Computed values

When tetragonal MnRh2ZnSb in P4/nmm, No. 129 is calculated with r²SCAN, the average volume per atom is 16.4 A^3/atom. We ran r²SCAN on CsBiO3 in R-3 and found that its average volume per atom is 20.3 A^3/atom. When CsLa3SnTe3 in P21/m is calculated with r²SCAN, the average volume per atom is 39.7 A^3/atom. We ran r²SCAN+rVV10 on monoclinic Au2SiS3 in Cc, No. 9 and found that its average volume per atom is 20.9 A^3/atom. When PtSiS in Pca21 is calculated with r²SCAN, the average volume per atom is 16.3 A^3/atom. We ran r²SCAN+rVV10 on hexagonal ZrBe2 in P6/mmm, No. 191 and found that its average volume per atom is 13.6 A^3/atom. We ran r²SCAN on rhombohedral W3TeS5 in R3m, No. 160 and found that its average volume per atom is 20.2 A^3/atom. We ran revTPSS on YAu2Ga in Cmcm and found that its average volume per atom is 19.1 A^3/atom. When monoclinic LaMoO4 in P21/c, No. 14 is calculated with r²SCAN+U, the average volume per atom is 13.5 A^3/atom. We ran r²SCAN on orthorhombic BaHfSe3 in Pnma, No. 62 and found that its average volume per atom is 27.6 A^3/atom. When hexagonal WSi2N4 in P-6m2, No. 187 is calculated with r²SCAN, the average volume per atom is 10.6 A^3/atom. We ran r²SCAN on L10 NiPt and found that its average volume per atom is 13.1 A^3/atom. When monoclinic Hf3Se2S4 in C2/m, No. 12 is calculated with r²SCAN, the average volume per atom is 24.7 A^3/atom. When CuS in R-3m (no spin) is calculated with r²SCAN, the average volume per atom is 17.4 A^3/atom. When CuS (P63/mmc) is measured, the volume is 17.04 Å³/atom (diffraction). We ran HSEsol on tetragonal K5CuO2Se in P4/mmm, No. 123 and found that its average volume per atom is 26.4 A^3/atom. When trigonal ZnSiN2 in P3m1, No. 156 is calculated with HSE06, the average volume per atom is 10.9 A^3/atom.